We ran r2SCAN on FeCu in P4/mmm and found that its maximum on-site magnetic moment is 2.94 Bohr magnetons, its μ_0M_s is 1.43 T, its magnitude of the spin polarisation of the Fermi-level density of states is 53 % and its magnetic energy difference ΔE = E_other − EFM (lowest-energy other order) is 74 meV per magnetic atom. When Fe0.5Cu0.5 (alloy, Fm-3m) is measured, the ordered moment is 2.35 μB (for Fe, low-temperature saturation magnetization). When FeCu (alloy, Fm-3m) is measured, the saturation moment per atom is 1.162 μB (0 K, saturation magnetization).

When CuFeO2 in P3m1 is calculated with r2SCAN+U, the maximum on-site magnetic moment is 3.54 Bohr magnetons, the μ_0M_s is 0.00 T and the magnetic energy difference ΔE = E_other − EFM (lowest-energy other order) is -115.1 meV per magnetic atom. As measured, CuFeO2 (delafosite, R-3m) has an ordered moment of 4.4 μB (for Fe). As measured, CuFeO2 (delafossite, rhombohedral, R-3m) has a saturation moment per atom of 1.25 μB (powder, in a saturating field, 8 K, pulsed-field magnetization).

When TiTcO4 in P2_12_12 is calculated with r2SCAN+U, the maximum on-site magnetic moment is 1.52 Bohr magnetons, the μ_0M_s is 0.00 T and the magnetic energy difference ΔE = E_other − EFM (lowest-energy other order) is -145 meV per magnetic atom.

When CoF2 in P-31m is calculated with HSE06, the maximum on-site magnetic moment is 2.67 Bohr magnetons, the μ_0M_s is 0.34 T and the magnetic energy difference ΔE = E_other − EFM (lowest-energy other order) is -17 meV per magnetic atom. Experiment gives CoF2 (P42/mnm) an ordered moment of 2.57 μB (for Co, at a low temperature).

We ran r2SCAN on Li4Mn3Ga2Te9 in C2 and found that its maximum on-site magnetic moment is 4.27 Bohr magnetons, its μ_0M_s is 0.28 T, its magnitude of the spin polarisation of the Fermi-level density of states is 100 % and its magnetic energy difference ΔE = E_other − EFM (lowest-energy other order) is 39 meV per magnetic atom.

We ran r2SCAN+U on Ni3Fe6TeO15 in R3c and found that its maximum on-site magnetic moment is 3.91 Bohr magnetons, its μ_0M_s is 0.00 T and its magnetic energy difference ΔE = E_other − EFM (lowest-energy other order) is -172 meV per magnetic atom.

When Mn2F5 in Cmmm is calculated with r2SCAN+U, the maximum on-site magnetic moment is 3.77 Bohr magnetons, the μ_0M_s is 0.00 T, the magnitude of the spin polarisation of the Fermi-level density of states is 0.00 % and the magnetic energy difference ΔE = E_other − EFM (lowest-energy other order) is -4 meV per magnetic atom.

We ran HSE06 on Cs2AgMnCl6 in I4/mmm and found that its maximum on-site magnetic moment is 3.78 Bohr magnetons, its μ_0M_s is 0.16 T and its magnetic energy difference ΔE = E_other − EFM (lowest-energy other order) is 9 meV per magnetic atom.

We ran r2SCAN on monoclinic Cr3S4 and found that its maximum on-site magnetic moment is 3.20 Bohr magnetons, its μ_0M_s is 0.00 T, its magnitude of the spin polarisation of the Fermi-level density of states is 0.00 % and its magnetic energy difference ΔE = E_other − EFM (lowest-energy other order) is -9 meV per magnetic atom. In the lab, it shows an ordered moment of 2.3 μB (monoclinic, for Cr, neutron diffraction).

When Zn3AlCrN4 in P1 is calculated with r2SCAN (remark: the magnetic order is undecided), the maximum on-site magnetic moment is 1.71 Bohr magnetons, the μ_0M_s is 0.11 T, the magnitude of the spin polarisation of the Fermi-level density of states is 55 % and the magnetic energy difference ΔE = E_other − EFM (lowest-energy other order) is 0.0 meV per magnetic atom.

We ran r2SCAN+U on SrMnSiO5 in Cmce and found that its maximum on-site magnetic moment is 2.57 Bohr magnetons, its μ_0M_s is 0.00 T and its magnetic energy difference ΔE = E_other − EFM (lowest-energy other order) is -2.7 meV per magnetic atom.

When PbMnO3 in Fd-3m is calculated with r2SCAN+U+rVV10, the maximum on-site magnetic moment is 2.60 Bohr magnetons, the μ_0M_s is 0.52 T, the magnitude of the spin polarisation of the Fermi-level density of states is 87 % and the magnetic energy difference ΔE = E_other − EFM (lowest-energy other order) is 26.4 meV per magnetic atom.